Simulation summary

compound & space group & system & theory & remark & volume [Å³ per atom] & measured \\
\hline
rhombohedral NaSn$_2$As$_2$ & R$\bar{3}$m, rhombohedral & +0.75% axial strain in the [1$\bar{1}$00] direction & r2SCAN & doubtful: this method may have relaxed the cell to another structure than the given one & 26 & unstrained NaSn2As2 (R-3m): volume 25.55 Å³/atom (diffraction) \\
orthorhombic CaMgS$_2$ & Pmmn, orthorhombic & - & HSE06 & - & 22 & - \\
Co5Al6 & Immm & - & PBEsol & - & 12 & - \\
monoclinic C$_8$H$_4$Cl$_2$N$_2$ & C2/c, monoclinic & under 1 GPa pressure & rVV10 & - & 11 & C8H4Cl2N2 (C2/c) at ambient pressure: volume 12.25 Å³/atom (120 K, diffraction) \\